Computed values

tetragonal Li$_2$MgS$_4$Sn (I$\bar{4}$) | HSE06 | theoretical band gap 3.62 eV
monoclinic Ca$_3$Ga$_2$N$_4$ (C2/c) | an optimally tuned hybrid with spin-orbit coupling | theoretical band gap 3.33 eV
monoclinic Cu$_2$HgSe$_2$SiTe$_2$ (C2) | HSE06 | theoretical band gap 0.83 eV
ZrMo2O8 (C2/m) | optB86b-vdW | theoretical band gap 2.93 eV
tetragonal Co$_2$Ge$_2$La (I4/mmm) | r2SCAN | theoretical band gap 0.00 eV
rhombohedral B$_6$Co$_{12}$Dy (R$\bar{3}$m) | r2SCAN (remark: 4f levels left out) | theoretical band gap 0.00 eV
CuBC4N4 (P-43m) | HSE06 | theoretical band gap 4.84 eV
tetragonal CuIn$_3$P$_2$Te$_2$ (P$\bar{4}$m2) | HSE06 | theoretical band gap 0.81 eV
orthorhombic Mg$_2$N$_3$Ta (Cmc2$_1$) | HSE06 | theoretical band gap 4.15 eV
tetragonal BeHg$_3$Te$_4$ (I$\bar{4}$2m) | r2SCAN | theoretical band gap 0.40 eV
orthorhombic In$_3$PTe$_3$ (Pmn2$_1$) | TASK | theoretical band gap 0.74 eV
SrP (P-62m) | an optimally tuned hybrid with spin-orbit coupling | theoretical band gap 1.45 eV
tetragonal Ga$_2$GeTe (I$\bar{4}$2d), start: r²SCAN | GW (G0W0@r2SCAN) | theoretical band gap 1.06 eV
orthorhombic In$_2$O$_5$Sr$_2$ (Pbcm) | HSE06 | theoretical band gap 3.18 eV
rhombohedral K$_2$O$_8$W (R$\bar{3}$c) | r2SCANh | theoretical band gap 3.91 eV
orthorhombic Hg$_2$Te$_3$Zn (Imm2) | HSE06 | theoretical band gap 0.54 eV
trigonal Ca$_2$O$_3$Sr (P$\bar{3}$m1) | HSE06 | theoretical band gap 5.00 eV
monoclinic SSiTe (P2$_1$/c) | HSE06 | theoretical band gap 2.70 eV
κ-Al$_2$O$_3$ | HSE06 | theoretical band gap 7.04 eV [observed: Al2O3 (phase not stated): band gap 8.9 eV]
monoclinic Cu$_2$Ga$_2$S$_3$Te (C2) | HSE06 | theoretical band gap 1.81 eV
monoclinic CdCl$_2$O$_2$Sr$_2$ (C2/m) | HSEsol | theoretical band gap 4.78 eV
cubic PbPtSe (P2$_1$3) | HSE06 | theoretical band gap 0.13 eV
GdFeO3-type O$_3$VY | HSEsol | theoretical band gap 2.46 eV [observed: band gap 1.5 eV (orthorhombic perovskite, G-type spin and C-type orbital order, single crystal, 10 K, reflectivity with Kramers-Kronig analysis)]
trigonal H$_5$Mn$_8$ (P$\bar{3}$m1) | r2SCAN | theoretical band gap 0.00 eV